Simulation summary

Compound & Space group & Case & Theory & Remark & Result & measured \\
\hline
C2 Ta2 V1 W1 & Pm & - & DFT-HSE06 & - & electronic DOS in a window of about ±0.2 eV centered on the Fermi energy 0.338 states/eV per atom & - \\
monoclinic HfO$_{2}$ & P2$_{1}$/c & applied [001]–[010] shear of +3.38% & evGW@r²SCAN & - & calculated bandgap 6.4 eV & unstrained HfO2 (monoclinic, P21/c): band gap = 5.7 eV \\
InGa4P2As3 & R3m & at 3 GPa & DD-r²SCANH & - & calculated minimum vertical band gap 1.721 eV & - \\
CaAgPO4 & I-4 & - & DFT-PBEsol & - & K$_{0}$ 61 GPa & - \\
C1 Ge5 & P$\bar{3}$m1 & - & PET-OMAD-S (machine-learned potential) & - & volume per atom 19 Å³ per atom & - \\
Fe1 Mn1 P2 Zr1 & F222 & - & DFT-r2SCAN & - & lattice parameter a 5.339 Å; b 5.341 Å; lattice constant c 9.025 Å; mass density 6.812 g/cm3; mean NN distance 2.325 Å; average distance from Zr to its 16 nearest neighbors 2.929 Å & - \\
Ge2 Pd2 Y1 & I4/mmm & uniaxially strained by +1% along [100], zero transverse strain & DFT-PBEsol & - & lowest zone-centre optic mode frequency (negative when imaginary) 75.87 cm⁻¹ & - \\
Bi2STeF2 & P3m1 & - & rVV10 & - & elastic modulus C$_{13}$ 32.06 GPa; elastic modulus C$_{33}$ 48.67 GPa; elastic modulus C$_{44}$ 5.80 GPa; isotropic Poisson ratio (VRH) 0.372 & - \\
Ga1 O4 V1 & Cmcm & - & DFT-PBEsol & - & ε$_{s}$ 11 & - \\
SrAu2Al2 & I4/mmm & - & DFT-PBEsol & - & electronic DOS in a window of about ±0.2 eV centered on the Fermi energy 0.501 states/eV per atom; direction-averaged Drude plasma frequency 5.810 eV; ħω_p,ab 6.309 eV; orientation-averaged ρλ product 10.99 10⁻¹⁶ Ω m²; product of resistivity and electron mean free path in the ab plane 9.344 10⁻¹⁶ Ω m²; ρλ along the c-axis 16.98 10⁻¹⁶ Ω m² & - \\
Au2 Ga1 & P6$_{3}$/mmc & - & MS-B86bl & - & volume per atom 19 Å³ per atom & Au2 Ga1 (Cmc21): volume = 16.81 Å³/atom (diffraction) \\
K2AcLaSe4 & P2/m & - & DFT-r2SCAN & without LO-TO splitting & top zone-centre optical mode 160 cm⁻¹ & - \\
Ga1 H1 K1 P1 & P3m1 & - & DFT-r2SCAN & - & lowest zone-centre optic mode frequency (negative when imaginary) 111.3 cm⁻¹; average electronic part of the relative permittivity 5.864; isotropically averaged refractive index n(λ → ∞) 2.422; refractive index difference n$_{e}$ − n$_{o}$ -0.529 & - \\
Cd5SSe4 & R3m & - & DFT-HSE06 & - & average electron effective mass 0.12 m0 & - \\
N4 Si1 Sn1 Zn2 & Pm & - & SG4 & - & volume per atom 12 Å³ per atom & - \\
Ag2 O3 & Fdd2 & -1.5% uniaxial strain parallel to [001] & DFT-HSE06 & - & calculated bandgap 1.9 eV & - \\
high-temperature tetragonal NbPO$_{5}$ & - & under biaxial strain of -0.8% in the (100) plane & DFT-PBEsol & - & strain energy per atom 1.224 meV per atom; mean in-plane stress (negative in compression) -2.075 GPa & - \\
Br5 Cl1 Cs2 Ge1 & I4mm & - & AM05 & - & formation energy from the elements -1.5 eV atom⁻¹ & - \\
TiV2Ir & P42/mmc & - & DFT (LDA) & - & electronic DOS in a window of about ±0.2 eV centered on the Fermi energy 0.797 states/eV per atom & - \\
MgTiSe3 & R-3 & - & DFT-r2SCAN & - & mass density 4.615 g/cm3; mean NN distance 2.568 Å; lattice parameter a 6.535 Å; lattice constant c 18.04 Å; mean bond length between the Ti site and its 6 nearest neighbours 2.560 Å & - \\
C2 Ge3 Pb1 Si4 & Imm2 & - & DFT-HSE06 & - & volume per atom 18 Å³ per atom & - \\
Cd2Al & P-62m & - & PET-OMAD-S (machine-learned potential) & - & volume per atom 20 Å³ per atom & - \\
Al1 As3 Ga4 N2 & R3m & under biaxial strain of +0.5% in the (0001) plane & DFT (LDA) & - & calculated bandgap 0.0 eV & - \\
In3AlN3As & Cm & - & rSCAN & - & calculated bandgap 0.2 eV & - \\
Cu1 Ge1 P1 Te1 & R3m & - & DFT-r2SCAN & - & volume per atom 23 Å³ per atom & - \\
Mg5 O6 Zn1 & R32 & under biaxial strain of -0.5% in the (0001) plane & DFT-PBEsol & - & lowest zone-centre optic mode frequency (negative when imaginary) 167.2 cm⁻¹; directionally averaged lattice thermal conductivity κ$_{L}$ at 300 K 24.50 W m⁻¹ K⁻¹; κ$_{ph}$(300 K) perpendicular to the c axis 18.30 W m⁻¹ K⁻¹; lattice thermal conductivity in the c direction at 300 K 36.89 W m⁻¹ K⁻¹; average κ$_{L}$ at 300 K (isotopically pure) 25.29 W m⁻¹ K⁻¹ & - \\
montroydite (HgO) & - & - & r²SCAN+D3(BJ) & - & lattice parameter a 6.641 Å; b 5.530 Å; lattice constant c 3.541 Å; mass density 11.06 g/cm3 & a = 6.612, b = 5.52, c = 3.521 Å (on the paper's own axes), density = 11.14 g/cm³ (298 K) \\
Al2 Cu1 Se4 & I$\bar{4}$2m & - & PET-OMAD-S (machine-learned potential) & - & volume per atom 22 Å³ per atom & - \\
Ba1 Bi2 Ca1 I2 O4 & Amm2 & - & MS1 & - & average electron effective mass 0.59 m0 & - \\
Fe1 Pb1 & P6/mmm & - & DFT-PBEsol & without LO-TO splitting & top zone-centre optical mode 233 cm⁻¹ & - \\
Ga1 Ni2 Zr3 & P4/mmm & - & DFT-PBEsol & without LO-TO splitting & top zone-centre optical mode 215 cm⁻¹ & - \\
Al3 As1 P2 & I$\bar{4}$m2 & under biaxial strain of +0.5% in the (110) plane & DFT-PBEsol & - & volume per atom 21 Å³ per atom & - \\